HSE06@PBE run on thortveitite-type magnesium pyroarsenate, -0.8% uniaxial strain along [100] finished: calculated lowest direct bandgap = 5.160 eV
DFT-r2SCAN run on Cd3 S2 Se1 [P3m1] finished: calculated lowest direct bandgap = 1.176 eV
PBE0@PBE run on beta-platinum(II) iodide finished: calculated lowest direct bandgap = 2.431 eV
DFT-HSE06 run on O6 Sn1 Sr2 Ti1 [Fm-3m] finished: calculated lowest direct bandgap = 4.889 eV
GW (G0W0@LDA) run on lead(II) sulfide [Fm-3m], on the lattice of PbSe finished: calculated lowest direct bandgap = 1.237 eV [measured: unstrained PbS (rocksalt, Fm-3m): smallest direct gap = 0.41 eV (300 K, direct)]
GW (G0W0@PBE) run on rutile hafnia finished: calculated lowest direct bandgap = 5.488 eV [measured: HfO2 (phase not stated): smallest direct gap = 5.9 eV]
LAK run on Ruddlesden-Popper Ba3Zr2S7 [I4/mmm] finished: calculated lowest direct bandgap = 1.287 eV [measured: Ba3Zr2S7 (P42/mnm): band gap = 1.28 eV (single crystal, 295 K, photoluminescence peak)]
DFT (LDA) run on AuTeI [P21/c], +3% biaxial strain in the (010) plane finished: calculated lowest direct bandgap = 0.946 eV [measured: unstrained AuTeI (P21/c): optical gap = 0.9 eV (approximate value, spectral reflectance)]
DFT-PBE run on Cd5S3SeTe [Imm2], at 8 GPa finished: calculated lowest direct bandgap = 0.738 eV
GW (G0W0@PBE) run on 2H-tin disulfide [P-3m1], -0.8% biaxial strain in the (0001) plane finished: calculated lowest direct bandgap = 2.669 eV [measured: unstrained SnS2 (CdI2 type (C6), P-3m1): smallest direct gap = 2.88 eV (direct transition, optical absorption)]
HSE06+D3(BJ) run on Bi1 Ge2 Li1 O6 [P4/mmm], at 6 GPa finished: calculated lowest direct bandgap = 3.869 eV
DFT-PBE run on TiSe2, sheet finished: calculated lowest direct bandgap = 0.800 eV
PBE+D3(BJ) run on ordered Sn0.5Ge0.25Si0.25O2 [I-4], -0.8% biaxial strain in the (110) plane finished: calculated lowest direct bandgap = 1.559 eV
PBE0@PBE run on Al2 La1 Lu1 O6 [P4/mmm] finished: calculated lowest direct bandgap = 6.124 eV
PBE+SOC run on InGaTe2, sheet finished: calculated lowest direct bandgap = 1.085 eV
HSE03 run on TiGeO4 [Cmmm] finished: calculated lowest direct bandgap = 2.530 eV